First-principles data

AlSb [#216], under biaxial strain of +3% in the (001) plane by DFT (PBE) (remark: without LO-TO splitting) → top optical phonon 293 cm⁻¹ [expt.: unstrained AlSb (F-43m): highest zone-centre phonon = 319 cm⁻¹ (infrared reststrahlen reflectivity)]